First-principles data

rucklidgeite (PbBi2Te4) in R-3m | r²SCAN+rVV10 | total magnetic moment per atom: 0.00 μ_B/atom
TiGe2O6 in P42/mnm, tetragonal, temperature: 300 | Boltzmann equation in PET-MAD, on a structure that the potential relaxed and DFT didn't | κC/(κP + κC) at 300 K (phonon BTE, ML potential): 3.76 % | proportion of heat-carrying phonon scattering due to 4-phonon interactions at 300 K (Peierls-Boltzmann equation, machine-learning force field): 3.9 % | κ-weighted median phonon MFP (MLIP, BTE, 300 K): 49.9 nm | phonon thermal conductivity along a at 300 K from the BTE with MLIP force constants: 17.77 W/m·K | lattice thermal conductivity κb at 300 K from BTE calculations with an ML potential: 17.77 W/m·K | lattice contribution to the c-axis thermal conductivity at 300 K from Boltzmann transport theory with a machine learning potential (MLP): 23.92 W/m·K
Hf2TaN3 in P63/mmc, hexagonal | DFT (r2SCAN) | D_calc: 14.31 g/cm3 | formation energy with respect to competing phases: 105 meV per atom | cohesive energy Ec: 7.47 eV per atom | density of states at the Fermi level: 0.19 per eV per atom
Ba6CeO8 in Fm-3m, temperature: 300, mass of: Ba, mass: 226.0 | Boltzmann equation in r²SCAN, with Ba's mass set to 226 | off-diagonal share of the phonon thermal conductivity at 300 K from r2SCAN Boltzmann transport with one atomic species assigned a different mass: 19.71 % | four-phonon scattering fraction for heat-carrying modes at 300 K from the Boltzmann transport equation with r2SCAN and an altered atomic mass for one element: 17.3 % | mean free path Λ50 at which the normalized cumulative κ_lat reaches 0.5 (r²SCAN BTE, one element's mass modified, T = 300 K): 6.6 nm | a-axis lattice thermal conductivity κ_lat at 300 K with mass substitution on one element (r2SCAN, phonon BTE): 1.56 W/m·K | phonon thermal conductivity along the b axis at T = 300 K from r²SCAN Boltzmann transport calculations with the mass of one atomic species modified: 1.56 W/m·K | lattice thermal conductivity along the c axis at 300 K (BTE, r2SCAN, one element's mass modified): 1.56 W/m·K
LiBaTe2 in P4/nmm, tetragonal | r²SCAN+rVV10 | reflectivity difference ΔR between polarisations at λ = 633 nm: 25 points | color coordinate difference a* − b*: 29
RuPt in P-6m2, hexagonal, (10-11) facet | DFT-PBEsol | E_surf: 2.37 J m-2
BaCuAsSe3 in P-3, trigonal | r²SCAN+rVV10 | V/N: 28.1 Å³/atom
MgHfF6 in Fm-3m | DFT (r2SCAN) | incompressibility: 83 GPa
Ca2NiPdO6 in C2/m, monoclinic | DFT (r2SCAN) | clamped-ion permittivity ε∞ computed with the r2SCAN functional: 9.52
GaNbO4 in P2/c | hybrid DFT (HSE06) | V/N: 10.6 Å³/atom [observed: GaNbO4 (C2): volume = 12.59 Å³/atom (diffraction)]
Zn3BeS4 in P-43m, cubic, temperature: 300 | DFT (r2SCAN) | largest eigenvalue of κ_lat (r2SCAN, phonon BTE, T = 300 K): 18.13 W/m·K | mean κ_lat at 300 K with no phonon–isotope scattering (r2SCAN phonon BTE): 19.51 W/m·K | r2SCAN BTE 4ph share of heat-carrying phonon scattering at T = 300 K: 9.0 % | Λ50 at 300 K (phonon BTE, r2SCAN): 161.3 nm | lattice contribution to the thermal conductivity along a at 300 K (Boltzmann transport, r2SCAN functional): 18.13 W/m·K | b-axis lattice thermal conductivity at 300 K from the Boltzmann transport equation with r2SCAN: 18.13 W/m·K
Lu3Sc4MgIr8 in Pm-3m | DFT (r2SCAN) | lowest principal value of ρe-ph at 300 K from the r2SCAN functional: 2.68 micro-ohm cm | resistivity anisotropy ρ_max/ρ_min (r2SCAN): 1.00 | phonon-limited resistivity at 77 K from the Ziman formula (r2SCAN): 0.46 micro-ohm cm | phonon-limited temperature coefficient of resistivity α (r2SCAN, 300 K): 0.360 % per K | Drude transport lifetime τtr at T = 300 K: 85.7 fs | plasma energy ħω_p (r2SCAN): 4.62 eV
ScC in C2/c | DFT-PBEsol | total magnetic moment per atom: 0.00 μ_B/atom
BiCuTeSe in R3m, rhombohedral | DFT (r2SCAN) | total magnetic moment per atom: 0.00 μ_B/atom
MoTc4Si3 in C2/m, (110) surface | DFT (r2SCAN) | E_vac − EF: 4.81 eV
CaPb4Se5 in R-3m, rhombohedral, (10-17) facet | r²SCAN+rVV10 | E_surf: 0.46 J m-2
half-Heusler ScPtSb in F-43m, cubic | DFT (r2SCAN) | computed Eg^dir: 1.06 eV
Al2Te3 in Cmc21 | DFT (r2SCAN) | V/N: 32.4 Å³/atom
Mo2SiS6 in P-3m1 | optB86b-vdW | computed Eg^dir: 1.58 eV
LiSc7B8O4 in P-3m1, trigonal | DFT (r2SCAN) | total magnetic moment per atom: 0.00 μ_B/atom
Zn11SiSb10 in P1, triclinic, temperature: 600, bands: hse06, carriers: holes, doping: 19 | phonons at Γ and the response to a field (r²SCAN) | ε_static as supplied to AMSET: 32.6 | effective energy of the polar optical phonons: 14 meV
TiGeO4 in Cmmm, orthorhombic, temperature: 300 | Boltzmann equation in r²SCAN | Tr(κL)/3 at 300 K from DFT (r2SCAN) and the Boltzmann transport equation: 19.06 W/m·K | smallest principal value of the lattice thermal conductivity tensor at 300 K calculated with the r²SCAN functional: 12.7 W/m·K | κL anisotropy (max/min) at 300 K from the r²SCAN phonon BTE: 2.23 | average relative linewidth ⟨Γ/ω⟩ at 300 K from the r2SCAN phonon Boltzmann equation: 2.40 % | r2SCAN BTE coherent share of κ_lat at 300 K: 3.00 %
Ba12Hf6Zr5TiO36 in C2/m, monoclinic | DFT (r2SCAN) (remark: without LO-TO splitting) | highest phonon wavenumber at q = 0 (without LO–TO splitting): 803 cm⁻¹
Na2InSbS4 in R-3m, rhombohedral | r²SCANh | E_form: -0.93 eV per atom